1. BiSbTe3, free-standing 2D crystal, +1.6% equibiaxial in-plane strain: PBEsol (remark: without LO-TO splitting) maximum zone-center phonon frequency (no LO-TO splitting) 163 1/cm
2. Hf3NbO8 in Amm2, uniaxial strain ε = -2% along [010]: PET-OMat-S (machine-learned potential) mean atomic volume 11.1 Å³ per atom
3. In4O4SSe in P-6m2, ε_biax = +0.5% in the (0001) plane: PBE0 theoretical smallest direct gap 0.733 eV
4. bismuth telluride, free-standing 2D crystal, +0.5% equibiaxial in-plane strain: PBE0@PBE theoretical smallest direct gap 2.416 eV
5. iron in Im-3m, ε_biax = -1.6% in the (001) plane: r²SCAN average DOS within approximately ±0.2 eV of the Fermi level 0.847 states/eV per atom, average Fermi velocity 4.071 10⁵ m/s, spin polarisation near the Fermi level 19.93 %, max. atomic spin moment m_s 2.351 Bohr magnetons [expt.: unstrained Fe (bcc, Im-3m): ordered moment 2.22 μB (for Fe, polarised neutron diffraction)]
6. LiAlO2 in R-3m: PBE mean atomic volume 10.0 Å³ per atom [expt.: LiAlO2 (P41212): volume 10.43 Å³/atom (345 K, diffraction)]
7. PbHgS2 in R3m, on the lattice of PbCdS2: LDA average nearest-neighbor distance 2.575 Å, average distance from the Hg site to its 4 nearest neighbors 2.517 Å
8. rock-salt cadmium sulfide, 3 GPa: PET-MAD-S 1.6 (machine-learned potential) mean atomic volume 19.5 Å³ per atom [expt.: CdS (F-43m) at ambient pressure: volume 24.81 Å³/atom (diffraction)]
9. AgInI2 in I4/mcm, +2% biaxial strain in the (110) plane: mBJ theoretical smallest direct gap 1.382 eV
10. BaCaO6TiZr in F-43m, with the lattice vectors of BaSrZrTiO6: PBEsol (remark: without LO-TO splitting) maximum zone-center phonon frequency (no LO-TO splitting) 807 1/cm
11. MgCoO2 in Pmmm: AM05 net magnetic moment μ 0.00 μB/atom
12. GaN6Sc2Y3 in Cm: LDA CBM effective mass 0.22 m₀
13. Al3CuTi2 in Cm: r²SCAN minimum first-shell distance around Ti 2.691 Å, longest Ti–X distance (X = first-shell neighbor) 2.965 Å
14. TiGe in F-43m: MS2 theoretical smallest direct gap 0.195 eV
15. AlGaIn2N4 in Pm: mBJ theoretical smallest direct gap 1.680 eV
16. BiSSbTe2, free-standing 2D crystal: PBE lattice parameter a 4.238 Å, average nearest-neighbor distance 2.951 Å, vertical distance between the top and bottom atoms 7.244 Å
17. AlBNAs in Pmm2, on the lattice of AlBNP: PBEsol average nearest-neighbor distance 1.775 Å, average distance from the As site to its 2 nearest neighbors 2.070 Å
18. Sr3SiSe in P3m1: PBE lowest zone-center optical phonon frequency (negative if imaginary) 40.57 1/cm
19. CrMn2O8V2 in Cmce: r²SCAN max. atomic spin moment m_s 4.460 Bohr magnetons
20. GeHf5N8 in Pm: LDA theoretical smallest direct gap 1.399 eV
21. NiO9P3Rb in R3, with the lattice vectors of KNiP3O9: PBE net magnetic moment μ 0.14 μB/atom
22. CGe2Si in Pmm2: r²SCAN (remark: without LO-TO splitting) maximum zone-center phonon frequency (no LO-TO splitting) 752 1/cm
23. AsGaInN in P3m1, uniaxial strain ε = +2% along [0001]: PBEsol mean atomic volume 19.0 Å³ per atom
24. AlGaSb2 in P-4m2: PET-OMAD-S (machine-learned potential) lowest zone-center optical phonon frequency (negative if imaginary) 60.72 1/cm